{"compound": "AlGaN2", "space_group": "P4/mmm", "method": "GGA-PBEsol", "density [g/cm³]": 5.840, "mean distance to the nearest neighbour [Å]": 2.069, "lattice constant a [Å]": 2.926, "lattice constant c [Å]": 4.142, "mean distance from the Al site to its 6 nearest neighbours [Å]": 2.070}
{"compound": "In₂Al₂P₃Sb", "space_group": "Amm2, no. 38", "system": "ordered Imm2 structure", "method": "GGA-PBEsol", "density [g/cm³]": 4.163, "mean distance to the nearest neighbour [Å]": 2.464, "lattice constant a [Å]": 4.136, "lattice constant b [Å]": 8.221, "lattice constant c [Å]": 11.69}
{"compound": "Te2SeO9", "space_group": "P-3m1", "system": "at 16 GPa", "method": "GGA-PBE", "density [g/cm³]": 5.398, "change in volume [%]": -10.03}
{"compound": "Pd₂Au₇Sn₃ intermetallic", "space_group": "P3m1, no. 156", "method": "GGA-PBEsol", "density [g/cm³]": 15.06, "mean distance to the nearest neighbour [Å]": 2.789, "lattice constant a [Å]": 4.625, "lattice constant c [Å]": 11.59, "mean distance from the Au site to its first shell of neighbours [Å]": 2.956}
{"compound": "RuRhAl₂ intermetallic", "space_group": "Fm3̄m, no. 225", "method": "r²SCAN", "density [g/cm³]": 8.126, "mean distance to the nearest neighbour [Å]": 2.577, "lattice constant a [Å]": 5.952, "shortest distance from Rh to another atom [Å]": 2.577}
{"compound": "CaZn₂N₂ (calcium zinc nitride)", "space_group": "P3̄m1, no. 164", "method": "GGA-PBEsol", "density [g/cm³]": 5.444, "mean distance to the nearest neighbour [Å]": 2.158, "lattice constant a [Å]": 3.429, "lattice constant c [Å]": 5.955, "mean distance from the N site to its 4 nearest neighbours [Å]": 2.117, "measured": "a = 3.464, c = 6.01 Å (powder X-ray diffraction)"}
{"compound": "zirconium dioxide (ZrO₂)", "space_group": "Pnma, no. 62", "method": "GGA-PBE", "density [g/cm³]": 3.173, "mean distance to the nearest neighbour [Å]": 2.007, "lattice constant a [Å]": 6.531, "lattice constant b [Å]": 4.040, "lattice constant c [Å]": 9.775, "mean distance from the Zr site to its 5 nearest neighbours [Å]": 2.053, "measured": "ZrO2 (phase not stated): density = 5.9 g/cm³ (ceramic, printed as specific gravity)"}
{"compound": "RbLi₂CuS₂ (rubidium lithium copper sulfide)", "space_group": "P6̄m2, no. 187", "method": "GGA-PBEsol", "density [g/cm³]": 3.226, "mean distance to the nearest neighbour [Å]": 2.760, "lattice constant a [Å]": 4.705, "lattice constant c [Å]": 6.096, "mean distance from the Rb site to its 3 nearest neighbours [Å]": 2.716}
{"compound": "YGaAl₂O₆ (yttrium gallium aluminum oxide)", "space_group": "R3, no. 146", "method": "GGA-PBE", "density [g/cm³]": 4.957, "mean distance to the nearest neighbour [Å]": 1.950}
{"compound": "ordered Zn₀.₂₅Cd₀.₇₅O", "space_group": "P4̄3m, no. 215", "system": "biaxially strained by -0.5% in the (001) plane", "method": "GGA-PBE", "density [g/cm³]": 6.233, "mean distance to the nearest neighbour [Å]": 2.087, "shortest distance from O to its first shell of neighbours [Å]": 2.010, "longest distance from O to its first shell of neighbours [Å]": 2.216, "strain normal to the (001) plane [%]": 0.822}
{"compound": "ordered Ga₀.₅In₀.₅N", "space_group": "P4/mmm, no. 123", "method": "GGA-PBE", "density [g/cm³]": 7.637, "mean distance to the nearest neighbour [Å]": 2.258, "lattice constant a [Å]": 3.199, "lattice constant c [Å]": 4.515, "mean distance from the In site to its 6 nearest neighbours [Å]": 2.261}
{"compound": "full-Heusler NbFe2Al", "space_group": "Fm-3m", "system": "-1.5% biaxial strain in the (001) plane", "method": "GGA-PBE", "density [g/cm³]": 7.612, "mean distance to the nearest neighbour [Å]": 2.541, "shortest distance from Al to its first shell of neighbours [Å]": 2.541, "longest distance from Al to its first shell of neighbours [Å]": 2.541, "strain normal to the (001) plane [%]": 1.038}
{"compound": "CdCu5", "space_group": "P6/mmm", "method": "r²SCAN", "density [g/cm³]": 8.638, "mean distance to the nearest neighbour [Å]": 2.498, "lattice constant a [Å]": 4.832, "lattice constant c [Å]": 4.089, "mean distance from the Cd site to its 18 nearest neighbours [Å]": 3.040}
{"compound": "chromium vanadate (CrVO₄)", "space_group": "Pmn2₁, no. 31", "method": "GGA-PBEsol", "density [g/cm³]": 4.461, "mean distance to the nearest neighbour [Å]": 1.869, "lattice constant a [Å]": 2.853, "lattice constant b [Å]": 9.232, "lattice constant c [Å]": 4.718, "mean distance from the V site to its 6 nearest neighbours [Å]": 1.907}
{"compound": "TiNbCN", "space_group": "P4/mmm, no. 123", "method": "r²SCAN", "density [g/cm³]": 6.617, "mean distance to the nearest neighbour [Å]": 2.175, "lattice constant a [Å]": 3.102, "lattice constant c [Å]": 4.350, "mean distance from the Ti site to its 6 nearest neighbours [Å]": 2.187}
{"compound": "HfWO₄ (hafnium tungsten oxide)", "space_group": "Cmmm, no. 65", "method": "GGA-PBEsol", "density [g/cm³]": 9.975, "mean distance to the nearest neighbour [Å]": 2.025, "lattice constant a [Å]": 6.768, "lattice constant b [Å]": 6.943, "lattice constant c [Å]": 3.021, "mean distance from the W site to its 6 nearest neighbours [Å]": 2.034}